{"compound": "Sr4TiTa3O12", "space_group": "No. 229", "method": "r²SCAN", "K0 [GPa]": 193}
{"compound": "ordered Hf0.5Ti1.5NbSb", "space_group": "No. 25", "method": "GGA-PBEsol", "K0 [GPa]": 145}
{"compound": "neodymium phosphate (NdPO4)", "space_group": "No. 141", "method": "r2SCAN+rVV10", "K0 [GPa]": 144, "measured": "NdPO4 (P21/c): bulk modulus 127 GPa (polycrystal)"}
{"compound": "RbCa2Y3In2Te8", "space_group": "No. 12", "method": "r²SCAN", "K0 [GPa]": 35}